Computed values

Task: estimate the r2SCAN+D3(BJ) result for GaBNP (P-6m2).
Answer: unit cell dimension a 3.185 angstrom, c lattice constant 7.516 angstrom, mass per unit volume 3.156 g cm⁻³ and ⟨d_NN⟩ 1.839 angstrom

Q: What does PBE give for Ta3NbAs3P (C2) (+1.6% biaxial strain in the (001) plane)?
A: The unit cell dimension a is 4.940 angstrom, the lattice parameter b is 11.84 angstrom, the c lattice constant is 4.828 angstrom, the mass per unit volume is 10.48 g cm⁻³, the ⟨d_NN⟩ is 2.592 angstrom and the minimum first-shell coordination distance d_min of As is 2.605 angstrom.

Task: estimate the PBEsol result for Heusler Cu2InLu.
Answer: unit cell dimension a 6.445 angstrom, mass per unit volume 10.34 g cm⁻³, ⟨d_NN⟩ 2.791 angstrom, minimum first-shell coordination distance d_min of In 2.791 angstrom and longest In–neighbour distance in the first coordination sphere 2.791 angstrom
Measurements on Cu2InLu (Fm-3m) find a = 6.509 Å (diffraction).

Q: What does r2SCAN give for ordered Cd0.8Zn0.2Te (Imm2, #44)?
A: The unit cell dimension a is 4.564 angstrom, the lattice parameter b is 22.89 angstrom, the c lattice constant is 6.473 angstrom, the mass per unit volume is 5.662 g cm⁻³, the ⟨d_NN⟩ is 2.763 angstrom and the minimum first-shell coordination distance d_min of Te is 2.651 angstrom.

Task: estimate the PBEsol result for TiHfCN (P4/mmm) (+2% biaxial strain in the (001) plane).
Answer: unit cell dimension a 3.169 angstrom, c lattice constant 4.420 angstrom, mass per unit volume 9.442 g cm⁻³, ⟨d_NN⟩ 2.210 angstrom, minimum first-shell coordination distance d_min of C 2.210 angstrom and longest C–neighbour distance in the first coordination sphere 2.241 angstrom

Q: What does PBE give for beta-germanium(IV) nitride (biaxially strained by +1% in the (0001) plane)?
A: The unit cell dimension a is 8.238 angstrom, the c lattice constant is 3.110 angstrom, the mass per unit volume is 4.977 g cm⁻³, the ⟨d_NN⟩ is 1.868 angstrom, the minimum first-shell coordination distance d_min of Ge is 1.867 angstrom and the longest Ge–neighbour distance in the first coordination sphere is 1.883 angstrom.
Experimentally, unstrained Ge3N4 (rhombohedral, R-3) has a density of 5.29 g/cm³ (X-ray). Experimentally, unstrained Ge3N4 (β, P63/m) has a = 8.032, c = 3.078 Å.

Task: estimate the PBEsol result for trirutile-type magnesium tantalate (at 8 GPa).
Answer: unit cell dimension a 4.659 angstrom, c lattice constant 9.095 angstrom, mass per unit volume 8.111 g cm⁻³, ⟨d_NN⟩ 1.975 angstrom, minimum first-shell coordination distance d_min of Ta 1.964 angstrom and longest Ta–neighbour distance in the first coordination sphere 1.983 angstrom
Experimentally, MgTa2O6 (trirutile, P42/mnm) at ambient pressure has a = 4.713, c = 9.187 Å.

Q: What does PBE give for O6SnSr2Ti (I4/m, #87) (+3% strain applied along the [001] axis)?
A: The unit cell dimension a is 5.606 angstrom, the c lattice constant is 8.361 angstrom, the mass per unit volume is 5.534 g cm⁻³, the ⟨d_NN⟩ is 2.126 angstrom, the minimum first-shell coordination distance d_min of Ti is 1.962 angstrom and the longest Ti–neighbour distance in the first coordination sphere is 2.045 angstrom.

Task: estimate the r2SCAN result for Ge4PbSi2Sn (I-4, #82) (biaxially strained by -2% in the (001) plane).
Answer: unit cell dimension a 5.766 angstrom, c lattice constant 11.82 angstrom, mass per unit volume 5.683 g cm⁻³, ⟨d_NN⟩ 2.458 angstrom, minimum first-shell coordination distance d_min of Si 2.392 angstrom and longest Si–neighbour distance in the first coordination sphere 2.399 angstrom

Task: estimate the PBEsol result for Li2TaNbS6 (R-3) (-1% uniaxial strain along [0001]).
Answer: unit cell dimension a 6.239 angstrom, c lattice constant 16.36 angstrom, mass per unit volume 4.338 g cm⁻³, ⟨d_NN⟩ 2.427 angstrom, minimum first-shell coordination distance d_min of Li 2.476 angstrom and longest Li–neighbour distance in the first coordination sphere 2.641 angstrom

Q: What does PBE give for AlGa2P3O12 (C2) (+1% uniaxial strain along [010])?
A: The unit cell dimension a is 8.702 angstrom, the lattice parameter b is 5.073 angstrom, the c lattice constant is 11.19 angstrom, the mass per unit volume is 3.036 g cm⁻³, the ⟨d_NN⟩ is 1.588 angstrom and the minimum first-shell coordination distance d_min of P is 1.538 angstrom.

Task: estimate the PBEsol result for Co2FeSn3 (Cmmm, #65) (-0.5% strain applied along the [100] axis).
Answer: unit cell dimension a 5.227 angstrom, lattice parameter b 8.984 angstrom, c lattice constant 4.234 angstrom, mass per unit volume 8.852 g cm⁻³, ⟨d_NN⟩ 2.596 angstrom and minimum first-shell coordination distance d_min of Fe 2.598 angstrom

Q: What does PBEsol give for Al2As2InSb (Imm2, #44) (-0.8% strain applied along the [010] axis)?
A: The unit cell dimension a is 4.202 angstrom, the lattice parameter b is 12.57 angstrom, the c lattice constant is 5.963 angstrom, the mass per unit volume is 4.642 g cm⁻³, the ⟨d_NN⟩ is 2.518 angstrom and the minimum first-shell coordination distance d_min of As is 2.458 angstrom.

Task: estimate the PBEsol result for ordered Al0.75Ga0.25P (P-43m, #215).
Answer: unit cell dimension a 5.464 angstrom, mass per unit volume 2.796 g cm⁻³, ⟨d_NN⟩ 2.365 angstrom, minimum first-shell coordination distance d_min of Al 2.366 angstrom and longest Al–neighbour distance in the first coordination sphere 2.366 angstrom

Q: What does PBEsol give for CrN2W (P-3m1, #164) (+2% strain applied along the [0001] axis) (remark: doubtful)?
A: The unit cell dimension a is 2.758 angstrom, the c lattice constant is 5.497 angstrom, the mass per unit volume is 12.10 g cm⁻³, the ⟨d_NN⟩ is 2.074 angstrom, the minimum first-shell coordination distance d_min of W is 2.166 angstrom and the longest W–neighbour distance in the first coordination sphere is 2.166 angstrom.

Task: estimate the PBE result for CoCuNiSn (P2_1/m, #11) (-0.75% strain applied along the [001] axis).
Answer: unit cell dimension a 4.733 angstrom, lattice parameter b 4.281 angstrom, c lattice constant 5.310 angstrom, mass per unit volume 9.260 g cm⁻³, ⟨d_NN⟩ 2.567 angstrom and minimum first-shell coordination distance d_min of Ni 2.546 angstrom

Q: What does PBE give for GeS6SiSn (Cc, #9) (at 3 GPa)?
A: The unit cell dimension a is 12.60 angstrom, the lattice parameter b is 12.43 angstrom, the c lattice constant is 5.786 angstrom, the mass per unit volume is 3.335 g cm⁻³, the ⟨d_NN⟩ is 2.199 angstrom and the minimum first-shell coordination distance d_min of Si is 2.124 angstrom.

Q: What does PBEsol give for a 2D sheet of tin(IV) sulfide?
A: The unit cell dimension a is 3.641 angstrom, the ⟨d_NN⟩ is 2.568 angstrom, the height difference Δz between the highest and lowest atoms is 2.949 angstrom, the minimum first-shell coordination distance d_min of Sn is 2.568 angstrom and the longest Sn–neighbour distance in the first coordination sphere is 2.568 angstrom.

Q: What does PBE give for ordered Hf0.5Zr0.5O2 (P-4m2, #115)?
A: The unit cell dimension a is 3.612 angstrom, the c lattice constant is 5.262 angstrom, the mass per unit volume is 8.074 g cm⁻³, the ⟨d_NN⟩ is 2.076 angstrom, the minimum first-shell coordination distance d_min of Zr is 2.079 angstrom and the longest Zr–neighbour distance in the first coordination sphere is 2.079 angstrom.

Q: What does PBE give for CoIr (P4/nmm) (P4/nmm order with 17% unlike pairs)?
A: The unit cell dimension a is 2.700 angstrom, the c lattice constant is 14.09 angstrom, the mass per unit volume is 16.25 g cm⁻³ and the ⟨d_NN⟩ is 2.558 angstrom.

Q: What does PBEsol give for InNbO6Sr2 (P4/mmm, #123)?
A: The unit cell dimension a is 4.072 angstrom, the c lattice constant is 8.237 angstrom, the mass per unit volume is 5.822 g cm⁻³ and the ⟨d_NN⟩ is 2.143 angstrom.

Q: What does PBEsol give for rutile tantalum dioxide?
A: The unit cell dimension a is 4.955 angstrom, the c lattice constant is 2.854 angstrom, the mass per unit volume is 10.09 g cm⁻³, the ⟨d_NN⟩ is 2.008 angstrom, the minimum first-shell coordination distance d_min of Ta is 2.008 angstrom and the longest Ta–neighbour distance in the first coordination sphere is 2.067 angstrom.
When it is measured, a = 4.71, c = 3.06 Å (rutile) and the density is 10 g/cm³ (tetragonal, 298 K).

Task: estimate the PBE result for Nb4BPTe2 (P-3m1) (-1.5% biaxial strain in the (0001) plane).
Answer: unit cell dimension a 3.553 angstrom, c lattice constant 13.08 angstrom, mass per unit volume 7.761 g cm⁻³, ⟨d_NN⟩ 2.502 angstrom, minimum first-shell coordination distance d_min of P 2.416 angstrom and longest P–neighbour distance in the first coordination sphere 2.416 angstrom

Task: estimate the PBE result for strontium hafnate (Imma, #74) (biaxially strained by +3% in the (001) plane).
Answer: unit cell dimension a 6.021 angstrom, lattice parameter b 8.455 angstrom, c lattice constant 5.740 angstrom, mass per unit volume 7.140 g cm⁻³, ⟨d_NN⟩ 2.204 angstrom and minimum first-shell coordination distance d_min of O 2.107 angstrom
Experimentally, unstrained SrHfO3 (orthorhombic perovskite, Pnma) has a density of 7.6 g/cm³.